[PBEsol] CsH₅P₂O₈ in P1̄, no. 2, (100) biaxial strain, ε = +1.5%: volume = 12.4 Å³/atom [measured: unstrained CsH5P2O8 (P-1): volume 12.22 Å³/atom (diffraction)]